| formula | space group | method | result | measured |
|---|---|---|---|---|
| ZrTiVN3 | P312, No. 149 | GGA-PBEsol | near-Fermi-level density of states (DOS, window half-width ≈ 0.4 eV) 0.460 states/eV per atom; spin polarisation near the Fermi level 11.65 %; Voigt–Reuss–Hill shear modulus 160.6 GPa; Young's modulus (Voigt–Reuss–Hill average) 401.3 GPa; elastic stiffness constant C11 451.9 GPa; elastic stiffness constant C12 117.8 GPa | - |
| In2S3 | C2/m | HSE | cell volume per atom 23.2 A^3/atom | In2S3 (R-3c): volume = 21.83 Å³/atom (diffraction) |